| Formula | Space group | System | observed | Functional | Remark | Result |
|---|---|---|---|---|---|---|
| Mn3 Si1 | Pm-3m | same cell size and shape as Mn<sub>3</sub>Ge | - | MS-PBEl | - | net magnetization 1.74 μB per atom |
| Ca2 Pd1 Zn2 | Immm | - | - | PET-OMat-S (machine-learned potential) | - | Voigt–Reuss–Hill shear modulus 19.70 GPa; Hill-averaged Young's modulus 52.09 GPa; polycrystalline Poisson's ratio ν (Hill average) 0.322; v<sub>L</sub> (polycrystal) 4.006 km s⁻¹; S-wave velocity of the polycrystalline material 2.053 km s⁻¹; θ<sub>D</sub> from elastic constants 242.3 K |
| Br1 I1 Pb1 | P2<sub>1</sub>/m | (100) plane strained biaxially by +1% | - | r2SCAN+rVV10 | without LO-TO splitting | ω<sub>max</sub>(Γ) 120 1/cm |
| Si2GeSn | Cm | - | - | HSE12s | - | calculated E<sub>g</sub> 0.28 eV |
| Cd3SnSeTe3 | P4/mmm | - | - | r²SCAN | - | density ρ 6.825 g/cm^3; average nearest-neighbour interatomic distance 2.907 Å; lattice parameter a 4.306 Å; c-axis lattice parameter 12.04 Å; average Cd-site bond length (6 nearest neighbors) 3.023 Å |
| Ga3 In3 P4 Sb2 | Cm | (001) plane strained biaxially by +0.8% | - | r²SCAN | - | lattice parameter a 15.72 Å; cell length b 4.185 Å; c-axis lattice parameter 9.777 Å; density ρ 4.941 g/cm^3; average nearest-neighbour interatomic distance 2.480 Å; minimum distance from Sb to its nearest neighbors 2.610 Å |
| In2Al3N2Sb3 | R3m | - | - | r²SCAN | - | ΔE<sub>f</sub> 0.05 eV/atom |
| Al2 Ir1 V1 | P4/mmm | - | - | r2SCAN-L | - | ΔE<sub>f</sub> -0.53 eV/atom |
| As1 Li1 Sr1 | P-6m2 | - | - | HSE06 | - | lowest Γ-point phonon frequency excluding acoustic modes (imaginary reported as negative) 97.70 1/cm |
| In1 Pd1 | P6<sub>3</sub>/mmc | same cell size and shape as AuIn | - | r²SCAN | without LO-TO splitting | ω<sub>max</sub>(Γ) 164 1/cm |
| Li2 O4 P1 Tl1 | I-42m | uniaxially strained by -1% along [100] | - | HSE06+BSE | - | binding energy of the lowest zero-momentum exciton 0.574 eV; lowest optically allowed excitonic transition energy 3.917 eV; real part of the complex refractive index at 589 nm with excitonic effects 2.133 |
| BaPtSn2Si | I4mm | - | - | GGA-PBEsol | - | lattice parameter a 4.719 Å; c-axis lattice parameter 10.68 Å; density ρ 8.354 g/cm^3; average nearest-neighbour interatomic distance 2.710 Å |
| C1 Cl2 Lu1 Sc1 | P2/m | - | - | MS-PBEl | doubtful: it includes the strain energy of another functional's geometry | mixing energy relative to Lu<sub>2</sub>CCl<sub>2</sub> and Sc<sub>2</sub>CCl<sub>2</sub> in the R-3m structure 5.571 meV atom⁻¹ |
| Ag2 Fr2 Te4 Ti1 | C222 | - | - | PET-MAD-S 1.6+D3(BJ) (machine-learned potential) | - | volume per atom 36.2 Å3/atom |
| Al2PSb | Pmc21 | - | - | r2SCAN+D3(BJ)-ATM | doubtful | average electronic part of the relative permittivity 8.984; n<sub>∞</sub> (orientational average) 2.997 |
| Ba2CuO3 | Immm | -1% uniaxial strain along [001] | - | PET-MAD-S 1.6 (machine-learned potential) | without LO-TO splitting | ω<sub>max</sub>(Γ) 475 1/cm |
| BaLa2Pt | R3m | - | - | r²SCAN | - | volume per atom 41.5 Å3/atom |
| Al1 O3 Y1 | R-3c | - | - | HSE06 | - | calculated smallest direct gap 6.868 eV |
| F6 Mn1 Ni1 | R-3 | - | - | revPBE0 | - | calculated E<sub>g</sub> 4.58 eV |
| Al3 Ti2 W1 | Cmmm | - | - | r²SCAN | - | density ρ 6.388 g/cm^3; average nearest-neighbour interatomic distance 2.708 Å; lattice parameter a 4.047 Å; cell length b 11.07 Å; c-axis lattice parameter 4.185 Å; average W-site bond length (12 nearest neighbors) 2.793 Å |
| As2 Ca1 Cs2 Zn1 | P-4m2 | - | - | HSE06 | - | calculated E<sub>g</sub> 1.35 eV |
| Cu2GeS2Se | Imm2 | +1% biaxial strain in the (001) plane | - | GGA-PBEsol | - | density of electronic states g(E) within roughly 0.2 eV on either side of the Fermi level 0.071 states/eV per atom; strain-induced change in total energy 1.109 meV atom⁻¹; mean in-plane stress σ<sub>∥</sub> (positive = tensile) 0.927 GPa |
| ZB GaAs | - | (110) plane strained biaxially by -1% | unstrained GaAs (F-43m): volume 22.59 Å³/atom (diffraction) | r²SCAN | - | volume per atom 22.4 Å3/atom |
| Ag1 Al1 As1 Au1 S4 | P1 | - | - | MACE-MPA-0+D3(BJ) (machine-learned potential) | - | ΔE<sub>f</sub> -0.36 eV/atom |
| Ga3 In1 Se2 Te2 | R3m | (0001) plane strained biaxially by -1% | - | HSE06+D3(BJ) | - | volume per atom 26.7 Å3/atom |
| Bi2 Ir2 S1 Se1 | P2<sub>1</sub> | - | - | r2SCAN+D3(BJ) | - | ω<sub>max</sub>(Γ) of the simulation cell 320.5 1/cm; mixing energy relative to IrBiSe and IrBiS in the P213 structure 10.19 meV atom⁻¹ |
| fluorite CaF<sub>2</sub> | - | - | thermal conductivity 10.1 W/(m K) (300 K) | PET-OMAD-S (machine-learned potential) | - | lattice thermal conductivity (κ<sub>xx</sub> + κ<sub>yy</sub> + κ<sub>zz</sub>)/3 at 300 K 8.781 W/m-K; Tr(κ<sub>L</sub>)/3 at 300 K with zero isotopic mass variance 8.824 W/m-K |
| Hf2 Nb1 S4 Se4 Ta1 | C2/m | - | - | r2SCAN+D3(BJ) | - | density of electronic states g(E) within roughly 0.4 eV on either side of the Fermi level 0.401 states/eV per atom |
| Be1 Hg1 Mn1 Te3 | Imm2 | - | - | GAM | not the ground state | net magnetization 0.83 μB per atom |
| Ca4 Cl1 H1 N2 | R-3m | - | - | r²SCAN | without LO-TO splitting | ω<sub>max</sub>(Γ) 834 1/cm |
| Ge1 P1 Sb3 Si1 Zn2 | P1 | - | - | LDA | - | ΔE<sub>f</sub> 0.03 eV/atom |
| Cu2 Mg1 Se1 Si1 Te3 | Cm | (001) plane strained biaxially by +0.75% | - | r²SCAN | - | strain-induced change in total energy 0.611 meV atom⁻¹; mean in-plane stress σ<sub>∥</sub> (positive = tensile) 0.495 GPa |